LAK run on aluminum bromide AlBr₃ (P2₁/c) finished: calculated Eg^dir = 4.79 eV
HSE06+D3 run on alpha-Mg3Bi2 (P-3m1) finished: calculated Eg^dir = 0.63 eV
r2SCAN+rVV10 run on HgIn2Te4 (I-42m) finished: calculated Eg^dir = 0.86 eV [observed: band gap = 0.9 eV (defect stannite, single crystal, 300 K, direct, E perpendicular to c, electroreflectance)]
HSE06+D3 run on PbFCl-type SrClF finished: calculated Eg^dir = 7.29 eV
PBE0 run on ZnSb2O6 (P42/mnm), on the r2SCAN structure finished: calculated Eg^dir = 3.49 eV [observed: band gap = 3.38 eV (tri-rutile, single crystal, optical absorption)]
B3LYP run on inverse spinel Fe₂CuO₄ (Imma) finished: calculated Eg^dir = 2.68 eV
DD-RSH-CAM with spin-orbit coupling run on thallium mercury chloride TlHgCl₃ (Pnma), after r2SCAN+rVV10 structural relaxation finished: calculated Eg^dir = 4.35 eV [observed: band gap = 2.74 eV (single crystal, 292 K, optical absorption edge)]
HSE06 run on CsCl-type CsBr (Pm-3m) finished: calculated Eg^dir = 5.55 eV [observed: band gap = 7.3 eV]
r2SCANh run on strontium hafnium oxide SrHfO₃ (Pnma), r2SCAN-optimized structure finished: calculated Eg^dir = 5.66 eV [observed: SrHfO3 (Pnma): band gap = 6.1 eV (film, spectroscopic ellipsometry)]
r2SCANh run on orthorhombic LiBH₄ finished: calculated Eg^dir = 8.34 eV
optB86b-vdW run on GdScS3 (Pnma) finished: calculated Eg^dir = 1.16 eV [observed: band gap = 2.1 eV (optical band gap)]
HISS run on CuNb3O8 (P21/c), on the r2SCAN structure finished: calculated Eg^dir = 2.29 eV [observed: smallest direct gap = 1.45 eV (powder, optical absorption edge)]
r2SCAN0 run on barium yttrium indium telluride Ba₂YInTe₅ (Cmc2₁), after r2SCAN+rVV10 structural relaxation finished: calculated Eg^dir = 2.24 eV [observed: band gap = 1.36 eV (powder, diffuse reflectance)]
HSE06 run on MoCeO₄Cl (Pc) finished: calculated Eg^dir = 2.96 eV
HSE06+D3 run on CoTa2O6 (P42/mnm) (remark: D3 may have made this false) finished: calculated Eg^dir = 3.96 eV [observed: band gap = 3.22 eV (trirutile, powder, UV-Vis diffuse reflectance)]
PBE run on NiPS₃ (C2/m) finished: calculated Eg^dir = 0.86 eV [observed: optical gap = 1.8 eV (roughly, the onset of absorption above weak d–d peaks, between 10 and 400 K, by spectroscopic ellipsometry, on a single crystal)]
G0W0 from HSE06 run on cubic W₂ZrO₈ (P2₁3), r2SCAN-optimized structure finished: calculated Eg^dir = 6.50 eV [observed: optical gap = 4.0 eV (at an unstated temperature)]
B3LYP run on monoclinic WO₃ (P2₁/c), r2SCAN-optimized structure finished: calculated Eg^dir = 3.29 eV [observed: smallest direct gap = 3.5 eV (direct optical gap, photoelectrochemical)]
evGW0 run on RbH₃Se₂O₆ (P2₁2₁2₁), r2SCAN-optimized structure finished: calculated Eg^dir = 7.58 eV [observed: optical gap = 4.84 eV (single crystal, 293 K, optical absorption edge)]
HSEsol run on Fe₂B₂O₅ (P1̄) finished: calculated Eg^dir = 3.38 eV [observed: band gap = 3.6 eV (absorption edge from diffuse reflectance)]
r2SCAN0 run on chalcanthite (CuSO₄·5H₂O) finished: calculated Eg^dir = 6.02 eV
vdW-DF-cx run on cubic Dy₂O₃ (remark: 4f levels left out) finished: calculated Eg^dir = 3.99 eV [observed: band gap = 4.9 eV]
r2SCAN-L run on Bi2CdS4 (C2/m) finished: calculated Eg^dir = 1.78 eV
r2SCANh run on MgLiPO₄ (Pnma) finished: calculated Eg^dir = 7.47 eV
HSE06 run on thallium bismuth sulfide TlBiS₂ (R3̄m) finished: calculated Eg^dir = 0.99 eV [observed: band gap = 0.4 eV]
LC-ωPBE run on chernovite-(Y) (YAsO₄), r2SCAN-optimized structure finished: calculated Eg^dir = 11.89 eV
r2SCANh run on IrSe2 (Pnma) finished: calculated Eg^dir = 1.13 eV
QSGW run on gamma-Si₃N₄, r2SCAN-optimized structure finished: calculated Eg^dir = 6.39 eV [observed: band gap = 5.05 eV (γ, spinel, direct)]
G0W0 from r2SCAN run on Zn₃P₂S₈ (P4̄n2), r2SCAN-optimized structure finished: calculated Eg^dir = 4.12 eV [observed: band gap = 3.12 eV (optical)]
HSEsol run on CuLaOSe (P4/nmm) finished: calculated Eg^dir = 2.65 eV [observed: band gap = 2.82 eV]
G0W0 from PBE run on YNaTe₄O₁₀ (P4₂/nbc), r2SCAN-optimized structure finished: calculated Eg^dir = 5.08 eV
revPBE+D3 run on LiCaAlF6 (P-31c) finished: calculated Eg^dir = 8.02 eV [observed: band gap = 12.65 eV (single crystal, synchrotron VUV reflection and luminescence excitation spectra)]